Calculated properties

1. CaAlGeH (#156): PBE average volume per atom 17.9 A^3/atom
2. hetaerolite (ZnMn2O4): r2SCAN+rVV10 average volume per atom 10.6 A^3/atom; vs observed: volume 10.80 Å³/atom (diffraction)